Computed values

Crystal  Symmetry  System  Theory  Remark  Result  observed
PtSnO4  I41md  -  r2SCAN  -  E_form -1.2 eV atom⁻¹  -
K6Cd3V4S16  I-43d  temperature: 300  r2SCAN  -  c-axis phonon thermal conductivity κ_ph at room temperature (Boltzmann transport equation, r²SCAN meta-GGA) 0.48 W m⁻¹ K⁻¹  -
CsCu2VO4  I-42d  -  r2SCAN+U  -  E_form -1.6 eV atom⁻¹  -
Al2HfO5  P21/c  -  r2SCAN  -  calculated band gap 5.7 eV  -
tetragonal zircon BiVO4  I41/amd  -  r2SCAN+U  -  E_form -2.0 eV atom⁻¹  -
CuHgInTe3  C2221  -  r2SCAN  without scattering by electrons  lattice thermal conductivity along the a axis at room temperature from the Boltzmann transport equation with r2SCAN 1.09 W m⁻¹ K⁻¹; BTE-calculated b-direction phonon thermal conductivity κ_ph at room temperature in r2SCAN 1.72 W m⁻¹ K⁻¹; c-axis phonon thermal conductivity κ_ph at room temperature (Boltzmann transport equation, r²SCAN meta-GGA) 1.83 W m⁻¹ K⁻¹; isotope-pure κ_ph at room temperature, averaged over directions (BTE, r2SCAN) 1.56 W m⁻¹ K⁻¹; max. principal κ_L (300 K, BTE, r2SCAN) 1.83 W m⁻¹ K⁻¹  -
Co2P  Fm-3m  -  r2SCAN  -  E_form -0.5 eV atom⁻¹  Co2P (Pnma): formation enthalpy -196 kJ/mol, or -0.677 eV/atom (298 K)
Ti5Ge3  P63/mcm  -  phonons alone in r2SCAN, at 300 K  -  r2SCAN electron mean free path at room temperature, including any spin-orbit correction 4.4 nm; phonon-limited electrical resistivity at room temperature 56.16 μΩ cm  resistivity 163.9 μΩ cm (298 K)
ZnGa3ON3  R3m  temperature: 300, grain: 20  r2SCAN  -  c-axis phonon thermal conductivity κ_ph at room temperature (Boltzmann transport equation, r²SCAN meta-GGA) 46.43 W m⁻¹ K⁻¹  -
Pd5Si3  Amm2  -  r2SCAN  -  current spin polarization (I_maj − I_min)/(I_maj + I_min) 0.00 %; ħω_p (minimum over directions) 3.76 eV; ħω_p (largest principal component) 5.61 eV; resistivity–MFP product 20.7 10⁻¹⁶ Ω m²; minimum ρλ over the transport axes 14.1 10⁻¹⁶ Ω m²; resistivity times electron mean free path along the axis where the product is largest 27.9 10⁻¹⁶ Ω m²  -
Ga2Al3SeI9  P1  -  r2SCAN  -  mass per unit volume 3.54 g cm⁻³; energy relative to the most stable decomposition products 20 meV atom⁻¹; cohesive energy E_c 2.71 eV atom⁻¹  -
K3InP2  Ibam  bands: hse06, direction: fastest, kelvin: 300, field: 100, length: 50  ensemble Monte Carlo (on r2SCAN's valleys corrected by HSE06)  -  maximum of the electron velocity–field curve 1.25 10⁷ cm/s; field E at which electron v_d reaches 90% of v_max 51 kV/cm; field E_peak of maximum electron drift velocity 65 kV/cm; electron velocity roll-off from the peak field E_p to 2E_p 37 %; electron drift velocity at 100 kV/cm 0.97 10⁷ cm/s; average carrier energy for electrons under a 100 kV/cm applied field 0.531 eV  -
AlTa7O19  C2/m  -  HSE06  -  magnetic moment per atom 0.0 μ_B/atom  -
LuYGaSbO7  Imma  wavelength: 248, thickness: 2000, diameter: 50, bias: 3, gap: HSE06, bands: semilocal  HSE06, with r2SCAN's spin-orbit correction  -  calculated energy gap of the photodiode's absorbing layer 4.37 eV  -
CuAlSi2As4  I-42m  temperature: 300  HSE06  -  phonon thermal conductivity along c at room temperature from Boltzmann transport calculations with the HSE06 hybrid functional 24.25 W m⁻¹ K⁻¹  -
Zr2Co2SnTe(010) slab  Pmc21  -  r2SCAN+rVV10  -  surface energy per unit area 1.5 J/m^2  -
wurtzite AlSb  P63mc  -  r2SCAN  -  E_form -0.3 eV atom⁻¹  AlSb (F-43m): formation enthalpy -12.034 kcal/mol, or -0.26092 eV/atom (298 K)
Zr2Co  I4/mcm  -  r2SCAN  -  shear elastic modulus 29 GPa; modulus of elasticity in tension 81 GPa  -
CaHgTi2O6  P42/nmc  -  r2SCAN  -  mass per unit volume 6.38 g cm⁻³; energy relative to the most stable decomposition products 33 meV atom⁻¹; cohesive energy E_c 5.67 eV atom⁻¹  -
Ni2TaBO6  Pnma  -  r2SCAN+U  -  bulk modulus K 197 GPa  -
DyInI3Br  P21/c  -  r2SCAN+rVV10  -  E_form -1.3 eV atom⁻¹  -
MgPd4Au3  I4/mmm  -  r2SCAN  -  E_form -0.3 eV atom⁻¹  -
BeGaAsTe  Pna21  -  r2SCAN+rVV10  -  mass per unit volume 5.21 g cm⁻³; energy relative to the most stable decomposition products 48 meV atom⁻¹; cohesive energy E_c 3.52 eV atom⁻¹  -
La2Pd3Si5  Ibam  -  r2SCAN  -  hyperbolic bandwidth 0.00 eV; chroma 2; CIELAB lightness 76; a* (redness/greenness) 0.00; CIELAB b* 2; lowest plasma energy ħω_p over all polarisations 2.44 eV  -
K2LiAsO4  Pbca  -  r2SCAN  -  E_form -1.9 eV atom⁻¹  -
CuZn2GaS4(210) slab  P2221  -  r2SCAN  -  VBM depth below vacuum 5.4 eV  -
PtHfTiO6  P312  -  r2SCAN+U  -  magnetic moment per atom 0.0 μ_B/atom  -
BaCaMgWN4  P21/c  -  r2SCAN  -  mass per unit volume 5.75 g cm⁻³; energy relative to the most stable decomposition products 65 meV atom⁻¹; cohesive energy E_c 5.23 eV atom⁻¹  -
InSnBi  R3m  -  PBEsol with the coupling to phonons  -  Sommerfeld coefficient 8.54 mJ/(mol K²)  -
Cs2HgCd4SnSe8  C2/c  -  r2SCAN+rVV10  -  E_form -0.8 eV atom⁻¹  -
zinc-blende BeSe  -  -  r2SCAN, harmonic  -  lowest Γ-point optical phonon frequency (r2SCAN, negative if imaginary) 496 cm-1; highest Γ-point phonon frequency without LO-TO splitting (r2SCAN) 496 cm-1; softest cell-doubling zone-boundary phonon in r2SCAN (imaginary frequencies given as negative) 104 cm-1; largest imaginary phonon frequency (r2SCAN, given as negative, 0 if none) 0 cm-1; maximum phonon frequency (r2SCAN) 611 cm-1; first moment of the normalized r2SCAN phonon density of states 326 cm-1  BeSe (F-43m): highest zone-centre phonon 501 cm⁻¹ (film, Raman scattering)
Al4SbAs3(311) slab  P-43m  -  r2SCAN+rVV10  -  surface energy per unit area 1.1 J/m^2  -